Computed values

Compound; Space group; Case; expt.; Functional; Remark; Result
CaGe2Te3; Immm; -; -; WC; -; hole mass (harmonic mean over directions) 0.112 m_e
Sb2S2Se; R3m; -; Sb2S2Se (alloy, Pnma): band gap = 1.42 eV (film, optical transmission); B1WC; -; calculated smallest direct gap 0.675 eV
beta-NaFeO2-type ZnGeN2; -; -; band gap = 3.4 eV (vapor-liquid-solid grown, photoluminescence); HSE06 hybrid DFT; -; calculated band gap 3.3 eV
ZnTiF6; Fm-3m; -; -; HSE06 hybrid DFT; -; calculated band gap 6.7 eV
ZrTaSTe3; P3m1; (0001) plane strained biaxially by -3%; -; rVV10; -; volume 26 Å³ per atom
Ti4GeSSe9; Cm; -; -; rev-vdW-DF2; -; volume 22 Å³ per atom
Ti5In2N3; R-3m; -; -; r2SCAN meta-GGA; -; volume 13 Å³ per atom
RbPbI3; R-3c; -; -; DFT (PBEsol); -; calculated band gap 1.7 eV
NaPbRhH6; F-43m; -; -; BEEF-vdW; -; "shear modulus (Hill average) 14.67 GPa; Young's modulus (Hill average) 39.01 GPa; elastic constant C11 65.09 GPa; elastic constant C12 24.60 GPa; elastic constant C44 11.80 GPa"
RaPb2P2; P-3m1; -; -; DFT (PBEsol); -; volume 31 Å³ per atom
Sr2PI; R-3m; -; -; HSE06 hybrid DFT; -; calculated band gap 2.4 eV
Pt2Ag3; I4/mmm; -; -; SevenNet-0 (machine-learned potential); -; formation energy 0.0 eV per atom
AgAuAl2S4; P2221; -; -; DFT (PBEsol); doubtful; hole mass (harmonic mean over directions) 0.710 m_e
C10H8Br2F2Sb2Pt; P-1; (100) plane strained biaxially by -1%; -; r2SCAN+D3(BJ); -; "energy relative to the unstrained cell 0.235 meV/atom; mean in-plane stress, positive in tension -0.319 GPa"
Pb3Si3N8; P-6; on the lattice of Ge3Si3N8; -; HSE06 hybrid DFT; -; calculated band gap 1.5 eV
W2CoPt2Si4; P3m1; -; -; r2SCAN meta-GGA; -; "density 10.89 g/cm³; mean distance to the nearest neighbour 2.406 Å; lattice constant a 3.830 Å; lattice constant c 11.15 Å; mean distance from the Pt site to its first shell of neighbours 2.584 Å"